{"formula": "ScCoZn", "sg": "Imma", "case": "under biaxial strain of +2% in the (100) plane", "xc": "PBEsol", "DOS near E_F (about ±0.2 eV) [states/eV per atom]": 0.675, "strain energy [meV per atom]": 7.234, "avg. in-plane stress (+ = tension) [GPa]": 4.059}
{"formula": "Co2B", "sg": "I4/mcm", "case": "uniaxial [110] strain of +0.5%", "xc": "r²SCAN", "DOS near E_F (about ±0.2 eV) [states/eV per atom]": 0.572, "spin polarisation in the vicinity of the Fermi level [%]": -65.08, "largest atomic spin magnetic moment [μB]": 1.462, "experimental value": "unstrained Co2B (I4/mcm): ordered moment 0.81 μB (single crystal, for Co, magnetometry)"}
{"formula": "CoNi2Si2", "sg": "I4/mmm", "xc": "rSCAN", "DOS near E_F (about ±0.2 eV) [states/eV per atom]": 0.439, "spin polarisation in the vicinity of the Fermi level [%]": -10.46, "largest atomic spin magnetic moment [μB]": 1.939}
{"formula": "In2SnC", "sg": "P6_3/mmc", "xc": "optPBE-vdW", "DOS near E_F (about ±0.2 eV) [states/eV per atom]": 0.335}
{"formula": "TlKIn2O2", "sg": "Cm", "case": "8 GPa", "xc": "PBEsol", "DOS near E_F (about ±0.2 eV) [states/eV per atom]": 0.131}
{"formula": "PdPt4", "sg": "C2/m", "case": "uniaxial [010] strain of -0.5%", "xc": "PBEsol", "DOS near E_F (about ±0.2 eV) [states/eV per atom]": 1.830, "strain energy [meV per atom]": 0.186, "uniaxial normal stress (compression negative) [GPa]": -1.059}
{"formula": "Sc4Ag2HgAl", "sg": "R-3m", "case": "at the lattice parameters of Sc4Ag2ZnAl", "xc": "LDA", "DOS near E_F (about ±0.2 eV) [states/eV per atom]": 0.911}
{"formula": "CdZn2Bi2", "sg": "P-3m1", "xc": "WC", "DOS near E_F (about ±0.2 eV) [states/eV per atom]": 0.331}
{"formula": "Hf2RuPt3Si4", "sg": "P-4m2", "case": "15 GPa", "xc": "LAK", "DOS near E_F (about ±0.2 eV) [states/eV per atom]": 0.299}
{"formula": "CoPt3", "sg": "P4/nmm", "xc": "LDA", "DOS near E_F (about ±0.2 eV) [states/eV per atom]": 1.419, "spin polarisation in the vicinity of the Fermi level [%]": -10.53, "magnetocrystalline anisotropy energy (MAE, easy axis positive) [meV per atom]": 0.102, "magnetocrystalline anisotropy energy per unit volume (positive values favor an easy axis) [MJ/m³]": 1.192, "element-resolved orbital moment for the most magnetic element [μB]": 0.056, "experimental value": "Co0.25Pt0.75 (alloy, disordered fcc, Fm-3m): magnetic anisotropy constant 0.25 MJ/m³ (perpendicular anisotropy energy, (111)-textured 200 Å-class film grown at 200 °C on Pt underlayer)"}
{"formula": "Hf2PtGe", "sg": "P2_1/m", "xc": "r²SCAN-L", "DOS near E_F (about ±0.2 eV) [states/eV per atom]": 0.596}
{"formula": "AuCd4", "sg": "I4/m", "case": "on the lattice of AuAg4", "xc": "r²SCAN+SOC", "DOS near E_F (about ±0.2 eV) [states/eV per atom]": 0.249}